First-principles data

TaNb3N4 (Pmm2), -1.5% biaxial strain in the (001) plane, other dimensions held by AM05 -> calculated E$_g$ 0.00 eV
InGa3As4 (P-43m) by LDA -> average volume per atom 23.8 Å^3/atom
TaVN$_2$ (P-6), +1.5% uniaxial strain along [0001], other dimensions held by PBE -> mean nearest-neighbour distance 2.051 Å, min. N–1NN distance 2.022 Å, maximum distance from N to its first-shell neighbors 2.140 Å
6H-SiC, at 12 GPa, started as P63mc (form 2) by HSE06@PBE -> calculated direct band gap 4.176 eV; vs lab value: SiC (3C, F-43m) at ambient pressure: smallest direct gap 6.0 eV (298 K)
alpha-quartz-type BeF$_2$ by HSE06@PBE -> calculated E$_g$ 10.70 eV
Sb$_2$STe$_2$ (R3m), -0.5% biaxial strain in the (0001) plane by PBE+D3(BJ) -> length of lattice vector a 4.123 Å, cell parameter along the c axis 28.84 Å, mass density 6.226 g cm⁻³, mean nearest-neighbour distance 2.895 Å, min. Sb–1NN distance 2.725 Å, maximum distance from Sb to its first-shell neighbors 3.182 Å
Sc2InB2N5 (Immm), at 6 GPa by PBEsol -> density of electronic states g(E) within roughly 0.2 eV on either side of the Fermi level 0.118 states/eV per atom
ordered Cd$_{0.25}$Hg$_{0.75}$S$_{0.25}$Te$_{0.75}$ (Pmm2), +2.25% uniaxial strain along [100] by Stillinger-Weber (force field) -> average volume per atom 31.5 Å^3/atom
ZrTi$_3$NbN$_5$ (I4mm), +3% biaxial strain in the (001) plane, other dimensions held by PBE -> mean nearest-neighbour distance 2.128 Å, min. Ti–1NN distance 2.066 Å, maximum distance from Ti to its first-shell neighbors 2.253 Å
AlB5N6 (P-62m), +3% uniaxial strain along [1-100] by PET-MAD-S 1.6+D3(BJ) (machine-learned potential) -> E$_{strain}$ 17.37 meV/atom, uniaxial stress σ (positive in tension) 19.33 GPa
fluorite CdF$_2$ (Fm-3m) by LDA (remark: without LO-TO splitting) -> maximum zone-center phonon frequency (no LO-TO splitting) 321 cm⁻¹; vs lab value: highest zone-centre phonon 315 cm⁻¹ (300 K, Raman scattering)
hexagonal BN, -1% biaxial strain in the (0001) plane by r2SCAN -> calculated E$_g$ 4.21 eV; vs lab value: unstrained BN (h-BN, P63/mmc): band gap 5.9 eV (approximate)
CdHgZn2Te4 (Cm), +1% uniaxial strain along [010] by PBE -> average volume per atom 33.0 Å^3/atom
ordered Cd$_{0.5}$Zn$_{0.5}$O (P3m1) by PBE (remark: doubtful: the gap is so narrow that the bands may be crossed or inverted) -> calculated E$_g$ 0.04 eV
ZrNbSi$_2$ (Pmmm), at 10 GPa by PBEsol -> average volume per atom 15.4 Å^3/atom
ordered ZnSn$_{0.5}$Si$_{0.5}$O$_3$ (R3), +3% biaxial strain in the (11-20) plane by r2SCAN -> m$_h$* (harmonic average over directions) 2.641 m_e, E$_{strain}$ 19.32 meV/atom, half-trace of the in-plane stress tensor (compression negative) 10.32 GPa